DFT results

rock-salt VN [Fm-3m], on the lattice of VC
functional: GGA-PBEsol
mean density of states in a window of roughly ±0.2 eV centred on E$_{F}$: 0.866 states/eV per atom
Fermi velocity averaged over the Fermi surface: 4.288 10⁵ m/s
G$_{H}$: 158.6 GPa
Young's modulus (Voigt–Reuss–Hill average): 405.3 GPa
elastic stiffness coefficient c$_{11}$: 596.5 GPa
elastic stiffness coefficient c$_{12}$: 157.8 GPa
lab value: VN (Fm-3m): C11 533 GPa (film, line-focus acoustic microscopy), C12 135 GPa (film, line-focus acoustic microscopy); unstrained VN (NaCl type, Fm-3m): shear modulus 142 GPa; unstrained VN (cubic, Fm-3m): Young's modulus 380 GPa (298 K)

Fe6Co [C2/m], -1% uniaxial strain along [001]
functional: GGA-PBE
mean density of states in a window of roughly ±0.2 eV centred on E$_{F}$: 0.751 states/eV per atom
spin polarisation in the vicinity of the Fermi level: 23.15 %
maximum spin magnetic moment on a single atom: 2.458 Bohr magnetons
strain-induced change in total energy: 0.937 meV per atom
tension-positive uniaxial stress: -2.670 GPa